ErAl2Ge2 (P-3m1): calculated and measured properties

Lattice constant a
- calculated, GGA-PBEsol: 4.194 Å
- experiment: 4.178 Å (Al2CaSi2 type, X-ray powder Rietveld)
- experiment: 4.18 Å (trigonal CaAl2Si2-type, 300 K, powder XRD)

Lattice constant c
- calculated, GGA-PBEsol: 6.676 Å
- experiment: 6.654 Å (trigonal CaAl2Si2-type, 300 K, powder XRD)

Density
- calculated, r²SCAN: 5.99 g/cm³
- calculated, GGA-PBEsol: 5.984 g/cm³
- experiment: 6.032 g/cm³ (Al2CaSi2 type, X-ray density, powder XRD Rietveld)